Ga2AlN2Sb (P3m1)
functional: GGA-PBE
remark: without LO-TO splitting
highest-frequency Γ mode without LO–TO splitting: 678 cm^-1

rock salt MgO, under 20 GPa pressure
functional: GGA-PBE
remark: without LO-TO splitting
highest-frequency Γ mode without LO–TO splitting: 473 cm^-1
experiment: MgO (rocksalt, Fm-3m) at ambient pressure: highest zone-centre phonon = 396 cm⁻¹ (single crystal, 300 K, infrared spectroscopic ellipsometry)

Hf2IrAgSn2 (R3m)
functional: LDA
remark: without LO-TO splitting
highest-frequency Γ mode without LO–TO splitting: 192 cm^-1

GeSi$_3$ (Pmn2$_1$, #31)
functional: GFN1-xTB (tight binding)
remark: without LO-TO splitting
highest-frequency Γ mode without LO–TO splitting: 440 cm^-1
experiment: Si0.75Ge0.25 (diamond-type random alloy, Fd-3m): highest zone-centre phonon = 502 cm⁻¹ (film, 300 K, Raman scattering)

2H-CuGaO2 (P63/mmc)
functional: GGA-PBE
remark: without LO-TO splitting
highest-frequency Γ mode without LO–TO splitting: 717 cm^-1
experiment: CuGaO2 (rhombohedral delafossite, R-3m): highest zone-centre phonon = 729 cm⁻¹ (Raman spectroscopy)

rock salt LaTe (Fm$\bar{3}$m, #225)
functional: GGA-PBEsol
remark: without LO-TO splitting
highest-frequency Γ mode without LO–TO splitting: 156 cm^-1

sodium mercury oxide (Na$_2$HgO$_2$) (I4/mmm, #139)
functional: LDA
remark: doubtful; without LO-TO splitting
highest-frequency Γ mode without LO–TO splitting: 648 cm^-1

beryllium zinc selenide (BeZnSe$_2$) (P3m1, #156), +1.5% [1$\bar{1}$00]/[0001] shear strain
functional: PET-OMat-S (machine-learned potential)
remark: without LO-TO splitting
highest-frequency Γ mode without LO–TO splitting: 495 cm^-1

zinc blende HgTe, under 4 GPa pressure
functional: PBE+D3
remark: without LO-TO splitting
highest-frequency Γ mode without LO–TO splitting: 132 cm^-1
experiment: HgTe (zinc blende, F-43m): highest zone-centre phonon = 116 cm⁻¹ (film, 1.5 K, resonant Raman scattering)

hafnium zirconium titanium nitride (HfZrTi$_2$N$_4$) (Pmmm, #47), biaxially strained by +1.6% in the (010) plane, cell otherwise fixed
functional: GGA-PBEsol
remark: without LO-TO splitting
highest-frequency Γ mode without LO–TO splitting: 580 cm^-1

IrCo$_3$GeSi$_3$ (R3, #146), under 4.5 GPa pressure
functional: SevenNet-l3i5 (machine-learned potential)
remark: without LO-TO splitting
highest-frequency Γ mode without LO–TO splitting: 407 cm^-1

AlGaPAs (Pmm2, #25)
functional: MACE-MPA-0 (machine-learned potential)
remark: without LO-TO splitting
highest-frequency Γ mode without LO–TO splitting: 395 cm^-1

Ag$_9$InSn$_2$ intermetallic (P$\bar{6}$m2, #187)
functional: GGA-PBE
remark: without LO-TO splitting
highest-frequency Γ mode without LO–TO splitting: 152 cm^-1

tungsten sulfide (WS$_2$), two-dimensional (2D) nanosheet
functional: PW91
remark: without LO-TO splitting
highest-frequency Γ mode without LO–TO splitting: 424 cm^-1

Zn$_2$SSe (P3m1, #156)
functional: GGA-PBEsol
remark: without LO-TO splitting
highest-frequency Γ mode without LO–TO splitting: 331 cm^-1

ZrSiS (P4/nmm)
functional: r²SCAN
remark: without LO-TO splitting
highest-frequency Γ mode without LO–TO splitting: 352 cm^-1
experiment: highest zone-centre phonon = 347 cm⁻¹ (tetragonal PbFCl-type, single crystal, 300 K, Raman spectroscopy)

LaVO$_2$S (P4/mmm, #123)
functional: PET-OMat-S (machine-learned potential)
remark: not the ground state; without LO-TO splitting
highest-frequency Γ mode without LO–TO splitting: 470 cm^-1

Ni$_2$NCl (P$\bar{4}$m2, #115)
functional: LDA
remark: without LO-TO splitting
highest-frequency Γ mode without LO–TO splitting: 759 cm^-1

indium iron oxide (InFe$_3$O$_6$) (R3, #146)
functional: SevenNet-l3i5 (machine-learned potential)
remark: without LO-TO splitting
highest-frequency Γ mode without LO–TO splitting: 628 cm^-1

In2Te2S (R-3m)
functional: PBE+D3(BJ)
remark: without LO-TO splitting
highest-frequency Γ mode without LO–TO splitting: 183 cm^-1

magnesium iron telluride (MgFeTe$_2$) (P$\bar{4}$m2, #115)
functional: MACE-MPA-0 (machine-learned potential)
remark: not the ground state; without LO-TO splitting
highest-frequency Γ mode without LO–TO splitting: 246 cm^-1

sodium arsenide (Na$_3$As) (P6$_3$/mmc, #194)
functional: GGA-PBEsol
remark: without LO-TO splitting
highest-frequency Γ mode without LO–TO splitting: 214 cm^-1

B2 TiAu (Pm$\bar{3}$m, #221)
functional: LDA
remark: doubtful; without LO-TO splitting
highest-frequency Γ mode without LO–TO splitting: 150 cm^-1

CdCr$_2$S$_4$ thiospinel, (001) biaxial strain, ε = +1%
functional: PET-OMat-S (machine-learned potential)
remark: without LO-TO splitting
highest-frequency Γ mode without LO–TO splitting: 367 cm^-1
experiment: unstrained CdCr2S4 (cubic spinel, Fd-3m): highest zone-centre phonon = 396 cm⁻¹ (single crystal, Raman scattering)